Q: What does r²SCAN give for Fe₂IrB in I4̄?
A: The maximum atomic magnetic moment μ_max is 2.96 μ_B, the magnetization is 1.58 T, the absolute value of the spin polarization at E_F is 29 % and the min(E_non-FM) − E_FM is 85 meV per magnetic atom.

Task: estimate the r²SCAN result for Fe7Co in Im-3m.
Answer: maximum atomic magnetic moment μ_max 2.82 μ_B, magnetization 2.55 T, absolute value of the spin polarization at E_F 64 % and min(E_non-FM) − E_FM 181 meV per magnetic atom

Task: estimate the r²SCAN result for YAl in Cmcm (remark: the magnetic order is undecided).
Answer: maximum atomic magnetic moment μ_max 0.15 μ_B, magnetization 0.09 T and absolute value of the spin polarization at E_F 21 %

Task: estimate the r2SCAN+U result for KNaNi₂O₄ in P2₁/c (remark: the magnetic order is undecided).
Answer: maximum atomic magnetic moment μ_max 1.03 μ_B, magnetization 0.00 T and min(E_non-FM) − E_FM -1 meV per magnetic atom

Q: What does r2SCAN+U give for Ca₃Fe₇Si₆O₂₄ in C2?
A: The maximum atomic magnetic moment μ_max is 4.05 μ_B, the magnetization is 0.14 T and the min(E_non-FM) − E_FM is -4 meV per magnetic atom.

Task: estimate the r²SCAN result for KFeS2 in C2/c.
Answer: maximum atomic magnetic moment μ_max 3.46 μ_B, magnetization 0.00 T and min(E_non-FM) − E_FM -406 meV per magnetic atom
When KFeS2 (phase not stated) is measured, the ordered moment is 2.43 μB (single crystal, for Fe, 4.2 K, neutron diffraction).

Task: estimate the r²SCAN result for Co₂C in Pnnm.
Answer: maximum atomic magnetic moment μ_max 0.69 μ_B, magnetization 0.00 T, absolute value of the spin polarization at E_F 0.00 % and min(E_non-FM) − E_FM -19 meV per magnetic atom

Task: estimate the r2SCAN+rVV10 result for Nd₂MnTe₇ in Cmcm (remark: 4f moments left out).
Answer: maximum atomic magnetic moment μ_max 4.20 μ_B, magnetization 0.00 T, absolute value of the spin polarization at E_F 0.00 % and min(E_non-FM) − E_FM -377 meV per magnetic atom

Q: What does r²SCAN give for MnSi₂CN₂ in P6₃mc?
A: The maximum atomic magnetic moment μ_max is 3.79 μ_B, the magnetization is 0.00 T and the min(E_non-FM) − E_FM is -255.6 meV per magnetic atom.

Task: estimate the r²SCAN result for ZnMnO₂ in Pmn2₁.
Answer: maximum atomic magnetic moment μ_max 3.90 μ_B, magnetization 0.00 T and min(E_non-FM) − E_FM -129 meV per magnetic atom

Task: estimate the r2SCAN+U result for TaV₃O₆ in R3.
Answer: maximum atomic magnetic moment μ_max 2.07 μ_B, magnetization 0.22 T and min(E_non-FM) − E_FM -107 meV per magnetic atom

Task: estimate the r2SCAN+U result for monoclinic NaNiO₂.
Answer: maximum atomic magnetic moment μ_max 0.99 μ_B, magnetization 0.00 T and min(E_non-FM) − E_FM -4 meV per magnetic atom
In experiments on NaNiO2 (C2/m), the ordered moment is 1 μB (monoclinic Jahn-Teller distorted layered structure, powder, for Ni, neutron diffraction).

Task: estimate the r²SCAN result for Co7Ni in P-6m2.
Answer: maximum atomic magnetic moment μ_max 1.93 μ_B, magnetization 1.80 T, absolute value of the spin polarization at E_F 66 % and min(E_non-FM) − E_FM 141 meV per magnetic atom

Q: What does r2SCAN+U give for PbCuGe₂O₆ in P2₁/c?
A: The maximum atomic magnetic moment μ_max is 0.73 μ_B, the magnetization is 0.00 T and the min(E_non-FM) − E_FM is -4 meV per magnetic atom.

Q: What does r2SCAN+U give for SrCrF4 in I4/mcm (remark: the magnetic order is undecided)?
A: The maximum atomic magnetic moment μ_max is 3.07 μ_B, the magnetization is 0.53 T and the min(E_non-FM) − E_FM is 0.0 meV per magnetic atom.

Task: estimate the r2SCAN+U result for columbite CuNb₂O₆.
Answer: maximum atomic magnetic moment μ_max 0.74 μ_B, magnetization 0.00 T and min(E_non-FM) − E_FM -3 meV per magnetic atom

Task: estimate the r2SCAN+U result for GdMoO4 in C2/c.
Answer: maximum atomic magnetic moment μ_max 6.87 μ_B, magnetization 0.00 T and min(E_non-FM) − E_FM -0.7 meV per magnetic atom

Q: What does r2SCAN+U give for HgNiPtO₄ in P4₁22?
A: The maximum atomic magnetic moment μ_max is 1.69 μ_B, the magnetization is 0.00 T and the min(E_non-FM) − E_FM is -3 meV per magnetic atom.

Task: estimate the r²SCAN result for ScRu₄Ga₄ in I4/mmm (remark: the magnetic order is undecided).
Answer: maximum atomic magnetic moment μ_max 0.50 μ_B, magnetization 0.17 T, absolute value of the spin polarization at E_F 44 % and min(E_non-FM) − E_FM 1 meV per magnetic atom

Q: What does r²SCAN give for GdIr₃O₆ in C2/m (remark: the magnetic order is undecided)?
A: The maximum atomic magnetic moment μ_max is 6.86 μ_B, the magnetization is 0.63 T and the min(E_non-FM) − E_FM is 0.0 meV per magnetic atom.

Q: What does r²SCAN give for FeCoBe₆ in Fm3̄m?
A: The maximum atomic magnetic moment μ_max is 2.08 μ_B, the magnetization is 0.61 T, the absolute value of the spin polarization at E_F is 14 % and the min(E_non-FM) − E_FM is 16.9 meV per magnetic atom.

Task: estimate the r2SCAN+U result for K₄ZnMnV₄O₁₄ in P4₂/m (remark: the magnetic order is undecided).
Answer: maximum atomic magnetic moment μ_max 4.02 μ_B, magnetization 0.00 T and min(E_non-FM) − E_FM 0.0 meV per magnetic atom

Task: estimate the r2SCAN+U result for Ti8O13 in R-3.
Answer: maximum atomic magnetic moment μ_max 0.63 μ_B, magnetization 0.00 T and min(E_non-FM) − E_FM -7 meV per magnetic atom

Q: What does r2SCAN+U give for Ba₃Cu₂O₅ in Immm?
A: The maximum atomic magnetic moment μ_max is 0.51 μ_B, the magnetization is 0.00 T and the min(E_non-FM) − E_FM is -127 meV per magnetic atom.

Task: estimate the r²SCAN result for UAu₂Sn in I4/mmm.
Answer: maximum atomic magnetic moment μ_max 2.48 μ_B, magnetization 0.00 T, absolute value of the spin polarization at E_F 0.00 % and min(E_non-FM) − E_FM -42 meV per magnetic atom

Task: estimate the r2SCAN+U result for Pb₉Mn₃O₁₆ in P4̄n2.
Answer: maximum atomic magnetic moment μ_max 2.68 μ_B, magnetization 0.00 T and min(E_non-FM) − E_FM -1 meV per magnetic atom

Task: estimate the r²SCAN result for Ba₄La₂Zn in I4/mmm.
Answer: maximum atomic magnetic moment μ_max 0.06 μ_B, magnetization 0.00 T and absolute value of the spin polarization at E_F 0.00 %

Q: What does r²SCAN give for GdLu₃O₆ in Ibca (remark: the magnetic order is undecided)?
A: The maximum atomic magnetic moment μ_max is 6.84 μ_B, the magnetization is 0.57 T and the min(E_non-FM) − E_FM is 0.0 meV per magnetic atom.

Q: What does r²SCAN give for CrTi₂VO₅N in P1?
A: The maximum atomic magnetic moment μ_max is 2.29 μ_B, the magnetization is 0.00 T and the min(E_non-FM) − E_FM is -181 meV per magnetic atom.

Task: estimate the r²SCAN result for PaNiSn in F4̄3m.
Answer: maximum atomic magnetic moment μ_max 0.58 μ_B, magnetization 0.15 T, absolute value of the spin polarization at E_F 29 % and min(E_non-FM) − E_FM 17.8 meV per magnetic atom

Q: What does r²SCAN give for Li2CoMnV2(BO3)4 in P2?
A: The maximum atomic magnetic moment μ_max is 4.12 μ_B, the magnetization is 0.00 T and the min(E_non-FM) − E_FM is -20 meV per magnetic atom.

Task: estimate the r2SCAN+rVV10 result for Mn2Sb2S5 in C2/m.
Answer: maximum atomic magnetic moment μ_max 4.23 μ_B, magnetization 0.00 T and min(E_non-FM) − E_FM -50 meV per magnetic atom